Calculated properties

[r2SCAN+SOC] AgCdBi (space group #12): average volume per atom = 25.9 Å^3/atom
[PBEsol] K2ThSnSe4 (space group #10): static dielectric constant ε0 = 19.5
[r²SCAN] AuCuIn4 (space group I422): average DOS within approximately ±0.2 eV of the Fermi level = 0.356 states/eV per atom, intraband plasma frequency ωp (isotropic average) = 8.081 eV, ħω_p,ab = 7.823 eV, ħω_p,c = 8.574 eV, orientationally averaged ρλ figure of merit = 9.369 10⁻¹⁶ Ω m², ρλ perpendicular to the c-axis = 10.15 10⁻¹⁶ Ω m²
[PET-OMAD-S (machine-learned potential)] BaMg4Ga2Si (space group #123) (remark: without LO-TO splitting): top zone-centre optical mode = 273 cm⁻¹
[PET-OMAD-S (machine-learned potential)] WO3 (space group P4/nmm): average volume per atom = 13.9 Å^3/atom [experimental value: volume 13.83 Å³/atom (diffraction)]
[MACE-MPA-0 (machine-learned potential)] Cu3Zn (space group P-6m2): E_f = -0.02 eV/atom [experimental value: Cu3Zn (phase not stated): formation enthalpy -30.1 kJ/mol (298 K)]
[HSE06] Y6Co4NiPd (space group I4/mmm), +2.4% uniaxial strain along [100], other dimensions held: average DOS within approximately ±0.4 eV of the Fermi level = 0.475 states/eV per atom, spin polarization around the Fermi energy = 12.78 %, maximum spin magnetic moment on a single atom = 1.627 μB, strain energy = 4.880 meV/atom, tension-positive uniaxial stress = 2.862 GPa
[r2SCAN+rVV10] silver tungsten sulfide (space group #121), +2% uniaxial strain along [100] (remark: without LO-TO splitting): top zone-centre optical mode = 452 cm⁻¹
[MS2] HfRh3B (space group #221): E_f = -0.72 eV/atom
[HSE03] Co2NiAl (space group #123), -3% uniaxial strain along [110], other dimensions held: average DOS within approximately ±0.2 eV of the Fermi level = 0.307 states/eV per atom, spin polarization around the Fermi energy = -2.16 %, maximum spin magnetic moment on a single atom = 1.979 μB, strain energy = 13.79 meV/atom, tension-positive uniaxial stress = -13.07 GPa
[HISS] ZnIn2 (space group #65), on the lattice of MgIn2: theoretical E_gap = 0.00 eV
[PET-MAD-S 1.6 (machine-learned potential)] Mg2PtAg (space group #123): bulk modulus = 79 GPa
[PBEsol] Ba3SrCa2S6 (space group #8): E_f = -2.15 eV/atom
[HSE12] Sr2Ir2AlSi (space group P4mm): average volume per atom = 23.8 Å^3/atom
[r²SCAN] In4GeSb2Te (space group #121): E_f = -0.24 eV/atom
[r²SCAN] HfTiMoPd (space group #99): average volume per atom = 16.9 Å^3/atom
[r²SCAN] Li2GeSe3 (space group #44): crystallographic density Dx = 3.795 g/cm3, average nearest-neighbour interatomic distance = 2.396 Å, lattice constant a = 3.918 Å, lattice parameter b = 12.11 Å, c lattice constant = 5.964 Å, average Li-site bond length (4 nearest neighbors) = 2.536 Å
[r²SCAN] Cd2ZnSeTe2 (space group #8): lattice constant a = 14.63 Å, lattice parameter b = 4.426 Å, c lattice constant = 6.282 Å, crystallographic density Dx = 5.627 g/cm3, average nearest-neighbour interatomic distance = 2.595 Å, β angle of the conventional unit cell = 115.0 degrees
[HSE06] Hf2NbV5S12 (space group #1), +2.4% biaxial strain in the (001) plane: longest Nb–neighbour distance in the first coordination sphere = 2.893 Å, εzz (z normal to the (001) plane) = -1.073 %
[r²SCAN] Al3NPAs (space group #44), +1% uniaxial strain along [010] (remark: without LO-TO splitting): top zone-centre optical mode = 530 cm⁻¹
[PBEsol] RuNiCuAl2 (space group #107): average DOS within approximately ±0.2 eV of the Fermi level = 0.443 states/eV per atom, shear modulus (VRH average) = 92.38 GPa, E_VRH = 237.6 GPa, elastic stiffness constant C11 = 266.9 GPa, elastic stiffness constant C12 = 145.7 GPa, elastic stiffness constant C13 = 143.9 GPa
[HISS] ordered Mg0.5Cd0.5Se (space group #115), -0.75% biaxial strain in the (100) plane: theoretical lowest direct bandgap = 2.738 eV
[r²SCAN] MgSnSe2 (space group #166): bulk modulus = 60 GPa
[LDA (VWN)] MgZrCuAg (space group #216), on the lattice of MgZrAuAg: average DOS within approximately ±0.2 eV of the Fermi level = 0.551 states/eV per atom, Fermi velocity averaged over the Fermi surface = 4.384 10⁵ m/s